First-principles data

Crystal	Symmetry	System	measured	Theory	Remark	Result
rhombohedral Sb2SeTe2	R-3m, #166	lattice parameters set to Ga2SeTe2 values	-	PBE+D3(BJ)	doubtful	mean density of states in a window of roughly ±0.2 eV centred on E_F 0.053 states/eV per atom
trigonal Hg2Sb2Te5	P3m1, #156	P3m1 configuration, 43% heteroatomic pairs	-	r2SCAN	doubtful: it includes the strain energy of another functional's geometry	configurational energy relative to the ordered P-3m1 structure containing 29% unlike pairs 34.65 meV atom⁻¹
PdAgSn8	C222	-	-	PET-OMat-S (machine-learned potential)	-	ΔE_f -0.11 eV atom⁻¹
cubic SrO	Fm-3m, #225	lattice parameters set to BaO values	-	PBE	-	average nearest-neighbor distance 2.807 angstrom; mean distance d_avg of the 6 nearest atoms from the Sr site 2.807 angstrom
trigonal SnMgN2	P3m1, #156	-	-	PET-OMAD-S (machine-learned potential)	-	mean atomic volume 14.0 Å^3/atom
tetragonal Sc2LiNaTe4	P4/mmm, #123	-	-	PBEsol	-	mean atomic volume 25.5 Å^3/atom
rhombohedral ZnCd5S6	R3, #146	-3% (0001) biaxial strain	-	PBEsol	-	calculated minimum direct band gap 1.103 eV
beta-Si3N4	P63/m, #176	pressurized to 9 GPa	Si3N4 (amorphous) at ambient pressure: band gap 5.0 eV (approximate value)	PBEsol	-	calculated bandgap 4.28 eV
cubic perovskite NbKO3	-	-	NbKO3 (P4mm): volume 12.98 Å³/atom (diffraction)	PET-OMAD-S (machine-learned potential)	-	mean atomic volume 12.7 Å^3/atom
monoclinic AlGaScY2N5	Cm, #8	+1.5% strain applied along the [100] axis	-	PBEsol	-	mean atomic volume 11.8 Å^3/atom
3C-SiC	-	+1% strain applied along the [110] axis	unstrained SiC (3C, F-43m): hole mass 0.45 m_e	GLLB-SC	-	reciprocal of the direction-averaged inverse hole effective mass 0.480 m_0
Pt2PdNiSi4	Pm	+1.2% shear strain between [100] and [010]	-	PBEsol	-	mean density of states in a window of roughly ±0.2 eV centred on E_F 0.260 states/eV per atom; elastic strain energy 0.509 meV atom⁻¹; shear stress σ_s 0.986 GPa